Within PBE+U, AgMnTiO4 (Pnma) is found to have a heat of formation of -2.21 eV/atom.

Within GGA-PBE, Sn2CGe (P3m1, no. 156) is found to have a heat of formation of 0.64 eV/atom.

ZrTa2C3 (P2/m) was studied in PET-OMAD-S (machine-learned potential), where its heat of formation equals -0.81 eV/atom.

Within rev-vdW-DF2, WNbS4 (P-6m2, no. 187) is found to have a heat of formation of -1.08 eV/atom.

Ru5Ir3Ag2 (Cmmm, no. 65) was studied in RPBE (remark: doubtful: it includes the strain energy of another functional's geometry), where its heat of formation equals 0.41 eV/atom.

Within PET-MAD-S 1.6 (machine-learned potential), Pb2SnSe2Te (Imm2, no. 44) is found to have a heat of formation of -0.52 eV/atom.

Within vdW-DF2, HfTi2SiO8 (Pm, no. 6) is found to have a heat of formation of -3.33 eV/atom.

Within GGA-PBEsol, a two-dimensional (2D) nanosheet of RuO2 is found to have a heat of formation of -0.79 eV/atom.

HfSnTi2O8 (P2, no. 3) was studied in LDA (remark: doubtful: it includes the strain energy of another functional's geometry), where its heat of formation equals -3.11 eV/atom.

Within PET-OMat-S (machine-learned potential), Cs2LiSbI6 (P4/mmm, no. 123) is found to have a heat of formation of -1.10 eV/atom.

SnSSe (P3m1, no. 156) was studied in PET-MAD-S 1.6+D3(BJ) (machine-learned potential), where its heat of formation equals -0.51 eV/atom.

ZnSnO3 (R32, no. 155) was studied in LDA (remark: doubtful: it includes the strain energy of another functional's geometry), where its heat of formation equals -1.87 eV/atom.

Within GGA-PBEsol, CaCd2S3 (Cmmm) is found to have a heat of formation of -0.77 eV/atom.

Within PBE+U, Ag3Fe2VO6 (C2/m, no. 12) is found to have a heat of formation of -1.41 eV/atom.

Within GGA-PBEsol, HfZrO4 (P21, no. 4) is found to have a heat of formation of -3.61 eV/atom.

Within optB88-vdW, CuAl3 (C2/m, no. 12) is found to have a heat of formation of -0.06 eV/atom.

Within GGA-PBE, Cd3CuO4 (C2/m, no. 12) is found to have a heat of formation of -0.78 eV/atom.

Within GGA-PBE, BaYSiH (P-6m2) is found to have a heat of formation of -0.46 eV/atom.

Within LDA, a two-dimensional (2D) nanosheet of In4Te2SeS (remark: doubtful: it includes the strain energy of another functional's geometry) is found to have a heat of formation of -0.34 eV/atom.

Within GGA-PBE, CuSbS2 (Amm2) (remark: doubtful: it includes the strain energy of another functional's geometry) is found to have a heat of formation of -0.02 eV/atom. When CuSbS2 (Pnma) is measured, the formation enthalpy is -127 kJ/mol (at 298 K, by electromotive force measurements).

RhRu2Ni (P3m1) was studied in PET-OMat-S (machine-learned potential), where its heat of formation equals 0.05 eV/atom.

Within GGA-PBE, RhAg2Cu2Al5 (Cm, no. 8) is found to have a heat of formation of -0.28 eV/atom.

Cs2HgI4 (P21, no. 4) was studied in GGA-PBEsol, where its heat of formation equals -1.22 eV/atom.

Within GGA-PBEsol, Si4CSn3 (Pm, no. 6) is found to have a heat of formation of 0.31 eV/atom.

Within PBE+U, MnFe2Ta2O8 (C2/c, no. 15) is found to have a heat of formation of -2.62 eV/atom.

Within RPBE, HfTi2Nb2N5 (R3m) (remark: doubtful: it includes the strain energy of another functional's geometry) is found to have a heat of formation of -1.24 eV/atom.

Within PBE+D3(BJ), TaNbW2S8 (Pmm2) is found to have a heat of formation of -1.07 eV/atom.

Within PET-MAD-S 1.6 (machine-learned potential), MgGeN2 (R-3m, no. 166) is found to have a heat of formation of -0.52 eV/atom.

Within GGA-PBEsol, zinc-blende TaN is found to have a heat of formation of -0.78 eV/atom. In the lab, TaN (phase not stated) shows a formation enthalpy of -1.307 eV/atom (298 K).

Within LDA, Ta2O5 (Pbam, no. 55) is found to have a heat of formation of -3.01 eV/atom. Experimentally, Ta2O5 (phase not stated) has a formation enthalpy of -3.09 eV/atom (298 K).

Within GGA-PBE, In3Al2AsSb4 (R3m) is found to have a heat of formation of -0.15 eV/atom.

Within AM05, RhAl (P-6m2) (remark: doubtful: it includes the strain energy of another functional's geometry) is found to have a heat of formation of -0.77 eV/atom. When RhAl (Pm-3m) is measured, the formation enthalpy is -1.102 eV/atom (powder, direct synthesis calorimetry).